First-principles data

GGA-PBE gives Ba2ScVN4 (space group P4mm) a volume per atom of 16.6 A^3/atom.
r2SCAN meta-GGA predicts that cubic perovskite PbSnO₃ (space group Pm-3m) has a volume per atom of 13.6 A^3/atom. Experimentally, PbSnO3 (Fd-3m) has a volume of 15.39 Å³/atom (diffraction).
r2SCAN meta-GGA predicts that Mo1 O9 Re2 (space group P4/mmm) has a volume per atom of 13.4 A^3/atom.
GGA-PBEsol predicts that ordered Ga₀.₅Al₀.₅P₀.₅Sb₀.₅ (space group Pmm2) (remark: doubtful: the gap is so narrow that the bands may be inverted) has a hole effective mass (harmonic mean over directions) of 0.148 mₑ.
GFN1-xTB (tight binding) gives As1 In3 P2 (space group P3m1) (+2% biaxial strain in the (0001) plane) a strain energy of 7.400 meV per atom and a mean in-plane stress σ∥ (positive = tensile) of 2.143 GPa.
GGA-PBEsol predicts that Fe1 Mn2 Sb1 (space group F-43m) (remark: doubtful) has an incompressibility of 192 GPa.
PET-OMat-S (machine-learned potential) gives Ba2 Nb1 O6 Ti1 (space group P4/mmm) (+3.6% shear strain between [100] and [001]) a strain energy of 5.323 meV per atom and a shear stress τ of 3.434 GPa.
GGA-PBE predicts that LaB6 (space group Pm-3m) has an incompressibility of 174 GPa. Experiment gives LaB6 (Pm-3m) a bulk modulus of 164 GPa (CaB6 type).